Formula	Symmetry	System	Method	Remark	Result	lab value
Bi3Se4	R-3m	-3% biaxial strain parallel to (0001), zero out-of-plane strain	TPSS	-	computed E_g 0.00 eV	-
CO2	Pnma	at 2 GPa	rVV10	without LO-TO splitting	highest phonon wavenumber at q = 0 (without LO–TO splitting) 2330 cm^-1	CO2 (alpha-CO2 (cubic), Pa-3): highest zone-centre phonon 2344 cm⁻¹ (film, 65 K, infrared transmission spectroscopy)
Zn3Cr3O8	R-3m	-	r²SCAN	-	enthalpy of formation -2.07 eV atom⁻¹	-
SnGe2STe2	P-3m1	-	LDA	-	cell volume per atom 25.0 Å³ per atom	-
Pb2ZnS2Se	C2	-	PBEsol	-	enthalpy of formation -0.51 eV atom⁻¹	-
Pb2TeSe	P4/mmm	-	r2SCAN+rVV10	-	average DOS within approximately ±0.2 eV of the Fermi level 0.639 states/eV per atom	-
InAl5P6	C222	-	r²SCAN	doubtful	electron effective mass 0.34 m0	-
Ni2CrTe4	C2/m	-	optPBE-vdW	-	average DOS within approximately ±0.2 eV of the Fermi level 0.651 states/eV per atom; near-E_F spin polarization -0.48 %; largest local spin magnetic moment μ_spin 2.388 μB	-